Computed values

M05-2X run on MgHgSi2As4 in I-4 finished: computed smallest valence-to-conduction band gap at the same k-point = 3.620 eV
RS-DDH run on CsRbCa2Bi2 in P4mm finished: computed smallest valence-to-conduction band gap at the same k-point = 1.726 eV
HISS run on K4Na2PBi in P-6m2 finished: computed smallest valence-to-conduction band gap at the same k-point = 0.679 eV, hole conductivity effective mass (directional harmonic mean) = 0.432 m0, G_Hill = 9.93 GPa, E_Hill = 24.74 GPa, c11 = 32.03 GPa, c12 = 12.18 GPa
DFT-HSE06 run on stannite-type Cu2HgSnSe4 finished: computed smallest valence-to-conduction band gap at the same k-point = 0.322 eV [expt.: band gap 0.17 eV (tetragonal)]
vdW-DF3-opt1 run on Cd4HgSe5 in R3m, at p = 8 GPa (remark: doubtful: the gap is so narrow that the bands may be crossed or inverted) finished: computed smallest valence-to-conduction band gap at the same k-point = 0.100 eV
DFT (LDA) run on wurtzite boron phosphide, +3% strain along the [11-20] axis, no transverse cell relaxation finished: computed smallest valence-to-conduction band gap at the same k-point = 2.425 eV [expt.: BP (F-43m): smallest direct gap 4.25 eV (film, photo- and electroreflectance)]
DFT-HSE06 run on CdZn5Te6 in R3m finished: computed smallest valence-to-conduction band gap at the same k-point = 1.894 eV, hole conductivity effective mass (directional harmonic mean) = 0.349 m0
HSE06+D3 run on copper(I) dicyanamide in Cmcm, under biaxial strain of +2% in the (001) plane, other dimensions fixed finished: computed smallest valence-to-conduction band gap at the same k-point = 4.195 eV
DFT-HSE06 run on CsRb2Au3Br6 in C2/m, lattice fixed to that of CsK2Au3Br6 finished: computed smallest valence-to-conduction band gap at the same k-point = 4.580 eV
DD-RSH-CAM run on MgZn3Te4 in P-43m, ε_biax = +3% in the (110) plane finished: computed smallest valence-to-conduction band gap at the same k-point = 2.303 eV [expt.: unstrained MgZn3Te4 (alloy, F-43m): band gap 2.4 eV (UV-vis-NIR transmittance)]
LAK run on 2H-AuAlO2 finished: computed smallest valence-to-conduction band gap at the same k-point = 2.587 eV
DFT-r2SCAN run on lithium hydrogen selenide in Ama2 finished: computed smallest valence-to-conduction band gap at the same k-point = 3.149 eV
HSE03+SOC run on Sc4Se3STe2 in C2, ε_biax = +1% in the (010) plane finished: computed smallest valence-to-conduction band gap at the same k-point = 1.593 eV, energy relative to the unstrained structure = 2.011 meV/atom, ⟨σ_∥⟩ (tension positive) = 1.197 GPa
r2SCAN+D3(BJ) run on Rb2KI3 in P-3m1 finished: computed smallest valence-to-conduction band gap at the same k-point = 4.434 eV
DFT-PBEsol run on CdZn4S3Se2 in R3m finished: computed smallest valence-to-conduction band gap at the same k-point = 1.169 eV
DFT-HSE06 run on CdZn2S3 in Cc, at p = 8 GPa finished: computed smallest valence-to-conduction band gap at the same k-point = 3.123 eV
DFT-HSE06 run on SrCoO6Br in P312 finished: computed smallest valence-to-conduction band gap at the same k-point = 3.123 eV
DD-PBE0 run on LuInGa2N4 in P3m1, lattice fixed to that of ScInGa2N4 finished: computed smallest valence-to-conduction band gap at the same k-point = 2.151 eV
DFT-HSE06 run on InGaN2 in Pmn21 finished: computed smallest valence-to-conduction band gap at the same k-point = 1.539 eV [expt.: In0.5Ga0.5N (alloy, wurtzite, P63mc): band gap 1.75 eV (film, 295 K, optical absorption)]
rVV10 run on Zn2TiSe2S2 in Fmm2 finished: computed smallest valence-to-conduction band gap at the same k-point = 1.265 eV
DFT-HSE06 run on β-germanium nitride finished: computed smallest valence-to-conduction band gap at the same k-point = 3.837 eV
DFT-HSE06 run on CdMg3TeSSe2 in Amm2 finished: computed smallest valence-to-conduction band gap at the same k-point = 2.070 eV
DFT-PBEsol run on CsAu3S2 in P-3m1 finished: computed smallest valence-to-conduction band gap at the same k-point = 1.928 eV
PBE0 run on In5Sb3Se3 in Pmm2 finished: computed smallest valence-to-conduction band gap at the same k-point = 1.140 eV